Calculated properties

formula	space group	functional	cell volume per atom [Å³/atom]	lab value
V2ZrMgO6	#1	r2SCAN+U	10.8	-
SnAuPdLa	#186	r2SCAN meta-GGA	23.0	-
Co2YBP	#107	r2SCAN meta-GGA	12.7	-
Tl2CrSnF6	Pmmn	r2SCAN+U	18.6	-
Ag2FeTeO6	R-3	r2SCAN+U	11.5	-
strontium zinc oxysulfide	#29	r2SCAN meta-GGA	19.5	-
Zn6Nb6N	#227	r2SCAN meta-GGA	14.6	-
RhBiS2	#166	r2SCAN meta-GGA	21.8	-
Rh4MgYSb2	#166	r2SCAN meta-GGA	17.4	-
Rh5Zr2Sb	#55	r2SCAN meta-GGA	16.0	-
Hf6AlSn	P4/mmm	r2SCAN meta-GGA	20.8	-
roubaultite (Cu2U3O8(CO3)2(OH)2·4H2O)	-	r2SCAN+U+rVV10	11.1	volume 11.38 Å³/atom (diffraction)
NaTlMg2F6	P4/mmm	r2SCAN meta-GGA	12.7	-
CaGa2O4	Pbcm	r2SCAN meta-GGA	11.8	CaGa2O4 (P21/c): volume 13.29 Å³/atom (diffraction)
Ni9Se8	Fm-3m	r2SCAN meta-GGA	16.9	-
C11H8N2	Cc	r2SCAN+rVV10	9.3	volume 9.74 Å³/atom (150 K, diffraction)
Cs3YbS3O12	#9	r2SCAN meta-GGA	18.9	Cs3YbS3O12 (R3c): volume 18.53 Å³/atom (diffraction)
La6IrP2S3	C2/m	r2SCAN+rVV10	26.4	-
TaSi	#71	r2SCAN meta-GGA	16.4	-
PaSc2Cs2S6	#12	r2SCAN+rVV10	28.9	-
Zn2Ir7Sr3	#166	r2SCAN meta-GGA	18.2	-
CeNa2RbF6	#146	r2SCAN+U	16.6	-
TaSrKS4	#11	r2SCAN+rVV10	28.0	-
CrCdCs2Br6	#139	r2SCAN+U+rVV10	32.1	-